Computed values

Ba3LaN4 [I4/mmm] by r²SCAN → near-Fermi-level density of states (DOS, window half-width ≈ 0.2 eV) 0.365 states/eV per atom
YFe2GeSi [I4mm], +1.5% biaxial strain in the (001) plane by r²SCAN (remark: doubtful: it relaxed to a cell whose proportions differ from the given one's by over 8%) → wavenumber of the lowest-lying optical phonon at the Brillouin zone centre (negative if imaginary) 118.1 cm⁻¹
MoGeAs [P3_212] by PBEsol → near-Fermi-level density of states (DOS, window half-width ≈ 0.2 eV) 0.697 states/eV per atom
TaSiP [P4/nmm], on the lattice of TaSiAs by HSEsol → near-Fermi-level density of states (DOS, window half-width ≈ 0.2 eV) 0.179 states/eV per atom
KNa2LaI6 [R3] by r2SCAN+D3(BJ) → volume per atom 42 Å3/atom
infinite-layer CaCuO2 by PBEsol → ΔE_f -1.9 eV atom⁻¹
Ge2Sb2Se5 [R3m] by rVV10 → Voigt–Reuss–Hill shear modulus 13.83 GPa, polycrystalline Young's modulus (Hill) 36.75 GPa, elastic constant C11 72.05 GPa, elastic constant C12 30.04 GPa, elastic constant C13 21.99 GPa, elastic constant C33 43.51 GPa
GeC [R-3m], -0.5% biaxial strain in the (0001) plane by PBEsol (remark: without LO-TO splitting) → highest optical phonon frequency at Γ 956 cm⁻¹
Al3Ga3P4As2 [P3m1] by PBEsol → m_e* 0.35 m0
AuCoS2 [R-3m] by optB88-vdW → volume per atom 17 Å3/atom
GdNi4In [F-43m] by r²SCAN → calculated energy gap 0.0 eV
HfRhNiCu [Pmmm] by WC → near-Fermi-level density of states (DOS, window half-width ≈ 0.2 eV) 0.296 states/eV per atom, ⟨v_F⟩ 2.879 10⁵ m/s
ZnRhIn2 [P4/mmm] by optB86b-vdW → near-Fermi-level density of states (DOS, window half-width ≈ 0.2 eV) 0.355 states/eV per atom, ⟨v_F⟩ 6.724 10⁵ m/s
ScZn4Al [F-43m] by OFR2 → near-Fermi-level density of states (DOS, window half-width ≈ 0.2 eV) 0.470 states/eV per atom
LaYSb [P4/nmm] by r2SCAN+SOC → near-Fermi-level density of states (DOS, window half-width ≈ 0.4 eV) 0.905 states/eV per atom
Cd3Zn3Te5Se [Cm], on the lattice of Pb3Zn3Te5Se by r2SCAN+rVV10 (remark: without LO-TO splitting) → highest optical phonon frequency at Γ 253 cm⁻¹
Cr4IrRh3 [I4/mmm] by HSE06 → ΔE_f 0.5 eV atom⁻¹
Au3In [Pmmn], -3% uniaxial strain along [001] by r²SCAN → b lattice parameter 6.152 Å, crystallographic density D_x 15.97 g cm⁻³, average nearest-neighbour interatomic distance 2.906 Å, d_min(Au–first shell) 2.903 Å, strain averaged over the two transverse directions 1.377 % [lab value: Au3In (Pmmn): a = 4.746, b = 5.864, c = 5.168 Å (X-ray diffraction, on the paper's own axes)]
GaP [Cmc2_1] by r²SCAN → bulk modulus K 88 GPa [lab value: GaP (cubic, F-43m): bulk modulus 89 GPa]
Be3CdSe2Te2 [Fmm2] by HSE06 → reciprocal of the direction-averaged inverse hole effective mass 0.301 m0
Au2CdGeSe2S2 [P1] by MACE-MPA-0 (machine-learned potential) → Voigt–Reuss–Hill shear modulus 9.60 GPa, polycrystalline Young's modulus (Hill) 24.61 GPa, Voigt-Reuss-Hill Poisson ratio ν_VRH 0.282, longitudinal sound speed in the polycrystalline material 2.244 km/s, polycrystalline shear wave velocity 1.237 km/s, θ_D^el 137.7 K
Li2AlIrO4 [P2/m] by N12 → θ_D^el 525.3 K
In3AlAs3Sb [Pmm2] by PET-MAD-S 1.6 (machine-learned potential) → ΔE_f -0.4 eV atom⁻¹
CuAl4InO8 [R3m] by PBEsol (remark: doubtful) → reciprocal of the direction-averaged inverse hole effective mass 4.778 m0